Computed values

| crystal | space group | system | theory | calculated E_g [eV] | experiment |
|---|---|---|---|---|---|
| tetragonal Rb3TcO4 | I-42m | +2% uniaxial strain along [100], other dimensions held | HLE17 | 0.95 | - |
| gamma-nitrogen | - | at 1 GPa | DD-PBE0 | 13.29 | N2 (Pa-3): optical gap 8.5 eV (film, 6 K, VUV absorption) |
| monoclinic MoWCoNi2Si4 | C2 | at 16 GPa | r2SCAN meta-GGA | 0.00 | - |
| orthorhombic fluorine | Cmce | - | TASK | 4.03 | - |
| monoclinic Rb2SrZn2S4 | C2/m | on the lattice of Cs2SrZn2S4 | HSE06 hybrid DFT | 3.23 | - |
| monoclinic TiSn2Pt2Se10 | C2/m | - | rev-vdW-DF2 | 0.00 | - |
| triclinic ZrSnPt2Se8 | P1 | -2% biaxial strain in the (001) plane | rev-vdW-DF2 | 0.22 | - |
| CH3N3O2Se | P-1 | - | r2SCAN meta-GGA | 3.84 | - |
| wolframite-type magnesium tungstate | - | - | QSGW | 6.28 | band gap 4.06 eV (wolframite, direct, optical absorption) |
| orthorhombic CrCo2B4 | Immm | - | r2SCAN meta-GGA | 0.00 | - |
| rhombohedral Ga5B2N5P2 | R3m | - | rev-vdW-DF2 | 0.00 | - |
| triclinic C10H34N4Li2O22P4 | P-1 | - | HSE06+D3 | 5.68 | - |